First-principles data

| formula | symmetry | case | method | remark | result | expt. |
|---|---|---|---|---|---|---|
| K6NiO4 | P63mc | - | r²SCAN | - | net spin moment 0.2 μ_B/atom | - |
| AgCuAl2 | No. 160 | - | PBE | - | electronic DOS in a window of about ±0.2 eV centered on the Fermi energy 0.284 states/eV per atom; mean Fermi velocity ⟨v_F⟩ 9.205 10⁵ m/s; free-carrier plasma energy averaged over all directions 7.461 eV; Drude plasma frequency for light polarized in the basal plane 7.572 eV; ω_p ∥ c 7.236 eV; ρ_0λ averaged over transport directions 9.389 10⁻¹⁶ Ω m² | - |
| PtAg3CuAl3 | No. 99 | - | r²SCAN | doubtful: it includes the strain energy of another functional's geometry | ΔE_f -0.2 eV/atom | - |
| La2AlGaO6 | R-3 | at 15 GPa | MACE-MPA-0 (machine-learned potential) | - | volume 11 Å^3/atom | - |
| VSnSe4 | - | atomically thin sheet | WC | - | net spin moment 0.1 μ_B/atom | - |
| zuktamrurite (iron diphosphide) | - | - | PBEsol | - | frequency of the lowest Γ-point optical mode (negative values denote imaginary frequencies) 209.6 cm-1 | - |
| HfTaAlC | No. 164 | - | PBEsol | - | density ρ 10.91 g/cm^3; average distance from each atom to its closest neighbor 2.368 Å; unit-cell edge length a 3.157 Å; cell length c 14.05 Å; mean bond length between the Hf site and its 3 nearest neighbours 2.220 Å | - |
| PbWS2Se2 | No. 10 | - | LDA | - | calculated band gap 0.0 eV | - |
| Co3NiSi8 | No. 47 | +1% (001) biaxial strain | GFN1-xTB (tight binding) | - | E_strained − E_unstrained 1.924 meV/atom; average of the two in-plane principal stresses (tension taken as positive) 1.896 GPa | - |
| ordered ScTa0.5Nb0.5O4 | No. 82 | -1% (001) biaxial strain | r²SCAN+D3(BJ)-ATM | - | direction-averaged hole mass m_h (harmonic mean) 1.740 m_0 | - |
| Y2SiGeO7 | No. 8 | uniaxial strain ε = -3% along [010] | r²SCAN | - | volume 13 Å^3/atom | - |
| bismuth oxyselenide (Bi2O2Se) | No. 139 | uniaxial strain ε = +3% along [001] | GW (G0W0@PBE) | - | calculated direct band gap 2.111 eV | - |
| ReO3 | P6322 | -1.5% biaxial strain in the (0001) plane | MACE-MPA-0 (machine-learned potential) | - | volume 12 Å^3/atom | unstrained ReO3 (Pm-3m): volume 13.02 Å³/atom (diffraction) |
| Co3Pt2Ni3 | No. 115 | +1% (001) biaxial strain | PBEsol | - | unit-cell edge length a 3.648 Å; cell length c 7.084 Å; density ρ 13.09 g/cm^3; average distance from each atom to its closest neighbor 2.537 Å; shortest bond length from Co to its first coordination sphere 2.531 Å; maximum distance from Co to its first-shell neighbors 2.579 Å | - |
| La2ScInO6 | No. 14 | - | PBE | doubtful: it includes the strain energy of another functional's geometry | ΔE_f -3.0 eV/atom | - |
| PbCdSe2 | No. 160 | at a pressure of 4 GPa | PBEsol | - | volume 30 Å^3/atom | - |
| In3Al3P3Sb2As | Aem2 | - | PBE+D4 | doubtful: it includes the strain energy of another functional's geometry | total-energy difference E − E(ordered Pmm2) -11.19 meV/atom | - |
| Li4CuAsF3 | P6/mmm | at 3 GPa | PBEsol | - | electronic DOS in a window of about ±0.2 eV centered on the Fermi energy 0.435 states/eV per atom | - |
| In3GaSbAs3 | R3m | +0.5% biaxial strain in the (0001) plane | PBE | - | unit-cell edge length a 4.407 Å; cell length c 42.76 Å; density ρ 5.270 g/cm^3; average distance from each atom to its closest neighbor 2.637 Å; shortest bond length from As to its first coordination sphere 2.493 Å; maximum distance from As to its first-shell neighbors 2.693 Å | - |
| Sn2TeSSe2 | - | sheet, +1.5% biaxial strain in its plane | MACE-MPA-0 (machine-learned potential) | - | E_strained − E_unstrained 3.950 meV/atom; average in-plane stress σ_2D (+ tensile, − compressive) 0.929 N/m | - |
| SnGe3Si8 | No. 156 | - | LDA | doubtful: it includes the strain energy of another functional's geometry | ΔE_f 0.1 eV/atom | - |
| ordered ScIn0.5Ga0.5O3 | No. 146 | - | PBEsol | - | unit-cell edge length a 5.301 Å; cell length c 14.00 Å; density ρ 5.418 g/cm^3; average distance from each atom to its closest neighbor 2.018 Å | - |
| ordered Sn0.25Si0.75O2 | No. 143 | - | PBE0@PBE | - | calculated band gap 6.1 eV | - |
| Ba2SrSn3O9 | Cmmm | - | r²SCAN | - | calculated direct band gap 2.070 eV | - |
| L12 MnNi3 | - | - | PBE | - | net spin moment 1.2 μ_B/atom | saturation moment per atom 1.02 μB (Cu3Au type (L1_2)) |
| NaBiO2 | No. 99 | - | PBE+D3(BJ) | - | average electron effective mass 0.31 m_0 | - |
| Ru4CuAl5 | No. 187 | at the lattice parameters of Ag4CuAl5 | PBE | - | electronic DOS in a window of about ±0.2 eV centered on the Fermi energy 0.690 states/eV per atom | - |
| Mn2AlSb | No. 4 | uniaxial strain ε = +1% along [001] | PBEsol | - | electronic DOS in a window of about ±0.2 eV centered on the Fermi energy 0.536 states/eV per atom; spin polarization near the Fermi level -37.25 %; maximum site-projected spin moment 2.446 μ_B | - |
| ordered In0.5Ga0.5Se | No. 23 | +1% (001) biaxial strain | HSE06@PBE | - | calculated band gap 0.6 eV | - |
| Au3Cu3Sn2 | Amm2 | - | r²SCAN | - | maximum distance from Sn to its first-shell neighbors 3.250 Å | - |
| LaAuAl3 | No. 107 | at a pressure of 6 GPa | LDA | - | electronic DOS in a window of about ±0.2 eV centered on the Fermi energy 0.238 states/eV per atom | - |
| ordered CuIn0.5Ga0.5O2 | No. 164 | - | LDA | - | ΔE_f -1.4 eV/atom | - |